{"compound": "orthorhombic BiMoN3", "space_group": "Cmcm, No. 63", "system": "biaxially strained by -1% in the (001) plane", "method": "PET-OMat-S (machine-learned potential)", "lowest ω_opt(Γ) (< 0 if imaginary) [cm-1]": 49.69}
{"compound": "trigonal MnNi3Ga2", "space_group": "P-3m1, No. 164", "method": "r2SCAN+SOC", "calculated energy gap [eV]": 0.00}
{"compound": "monoclinic MgPd2Au", "space_group": "C2/m, No. 12", "method": "hybrid DFT (HSE06)", "near-Fermi-level density of states (DOS, window half-width ≈ 0.4 eV) [states/eV per atom]": 0.253}
{"compound": "Sr4ZnCdBi4", "space_group": "Cm", "method": "DFT (PBEsol)", "lowest ω_opt(Γ) (< 0 if imaginary) [cm-1]": 40.78}
{"compound": "A15 Cr3Pt", "space_group": "Pm-3n, No. 223", "system": "pressure: 3 GPa", "method": "DFT (r2SCAN)", "mean atomic volume [Å^3/atom]": 12.3, "experiment": "Cr3Pt (Pm-3n) at ambient pressure: volume = 13.03 Å³/atom (diffraction)"}
{"compound": "orthorhombic BaGa2Te4", "space_group": "Cccm, No. 66", "method": "DFT (PBEsol)", "lowest ω_opt(Γ) (< 0 if imaginary) [cm-1]": 25.75}
{"compound": "tetragonal Cu2OSe", "space_group": "I-42d, No. 122", "method": "hybrid DFT (HSE06)", "near-Fermi-level density of states (DOS, window half-width ≈ 0.2 eV) [states/eV per atom]": 0.566}
{"compound": "monoclinic arsenic telluride", "system": "biaxially strained by -1% in the (001) plane", "method": "PET-MAD-S 1.6+D3(BJ) (machine-learned potential)", "mean atomic volume [Å^3/atom]": 28.9, "experiment": "unstrained As2Te3 (C2/m): volume = 28.35 Å³/atom (300 K, diffraction)"}